Q: What does PBEsol give for Ta5NbC6 (space group P2/m, No. 10)?
A: The lattice constant a is 5.447 Å, the b lattice parameter is 3.140 Å, the cell length c is 7.694 Å and the cell angle beta (conventional cell) is 90.01 deg.

Task: estimate the rev-vdW-DF2 result for PbSnO2 (space group P2_1/m, No. 11).
Answer: lattice constant a 4.976 Å, b lattice parameter 3.970 Å, cell length c 7.796 Å, D_calc 7.720 g/cm³, average distance from each atom to its closest neighbor 2.229 Å and cell angle beta (conventional cell) 91.16 deg

Q: What does PBEsol give for NbMoN2 (space group P-6m2)?
A: The lattice constant a is 2.898 Å and the cell length c is 11.31 Å.

Task: estimate the PBEsol result for As substituting for Se (site 2 of 2) in SnGe4Se2Te3 (space group Cm) (1 in 6).
Answer: lattice constant a 7.262 Å, b lattice parameter 4.098 Å, cell length c 16.93 Å, average distance from the impurity site to the 6 nearest atoms 2.739 Å and ΔV_atom/V_atom -1.422 %

Task: estimate the rVV10 result for the point defect Pb_Bi (site 1 of 2) in GeBi2Te4 (space group R3m, No. 160) ((0001) biaxial strain ε∥ = -1.5% (ordered-cell indexing), 1 of 8 sublattice sites).
Answer: lattice constant a 4.357 Å, cell length c 42.99 Å, average distance from the impurity site to the 6 nearest atoms 3.244 Å and ΔV_atom/V_atom 0.020 %

Task: estimate the PBE result for HfPdSi (space group Pnma, No. 62).
Answer: lattice constant a 6.604 Å, b lattice parameter 3.897 Å, cell length c 7.615 Å, D_calc 10.61 g/cm³, average distance from each atom to its closest neighbor 2.580 Å and smallest interatomic separation 2.497 Å
Measurements on HfPdSi (Pnma) find a = 6.57, b = 3.874, c = 7.565 Å (diffraction, on the paper's own axes).

Q: What does r²SCAN give for Ti substituting for Nb in Zr2TaNbN4 (space group Pmm2) (1 in 4)?
A: The lattice constant a is 3.066 Å, the b lattice parameter is 5.504 Å, the cell length c is 5.329 Å, the average distance from the impurity site to the 6 nearest atoms is 2.204 Å and the ΔV_atom/V_atom is -0.507 %.

Q: What does PBE give for a freestanding sheet of CrOBr (chromium oxybromide)?
A: The lattice constant a is 3.309 Å, the b lattice parameter is 3.884 Å, the average distance from each atom to its closest neighbor is 2.157 Å, the distance between the outermost atomic planes is 5.386 Å and the average distance from Cr to its 4 nearest neighbors is 2.028 Å.

Task: estimate the PBEsol result for the point defect N_C (site 2 of 3) in Hf2Ta3C5 (space group R-3m, No. 166) (N doping level: 6.67%).
Answer: lattice constant a 3.179 Å, cell length c 38.97 Å, average distance from the impurity site to the 6 nearest atoms 2.288 Å and ΔV_atom/V_atom -0.258 %

Q: What does PBEsol give for the point defect Ga_Mg in MgCdTe2 (space group R3m, No. 160) (+0.75% equibiaxial strain in (0001) ∥ cubic {111}, replacing 1 in every 7)?
A: The lattice constant a is 4.613 Å, the cell length c is 22.25 Å, the average distance from the impurity site to the 4 nearest atoms is 2.777 Å and the ΔV_atom/V_atom is 0.248 %.

Q: What does PBE give for PtAl (space group P4/mmm)?
A: The lattice constant a is 3.224 Å, the cell length c is 2.840 Å, the D_calc is 12.49 g/cm³, the average distance from each atom to its closest neighbor is 2.686 Å and the smallest interatomic separation is 2.686 Å.
Measurements on PtAl (P213) find a density of 12.8 g/cm³ (X-ray).

Task: estimate the PBEsol result for marcasite-type chromium diantimonide (remark: not the ground state).
Answer: lattice constant a 6.031 Å, b lattice parameter 6.762 Å, cell length c 3.143 Å, D_calc 7.657 g/cm³, average distance from each atom to its closest neighbor 2.654 Å and smallest interatomic separation 2.654 Å
In experiments on it, a = 6.028, b = 6.874, c = 3.272 Å (powder, on the paper's own axes) and the density is 7.24 g/cm³ (loellingite).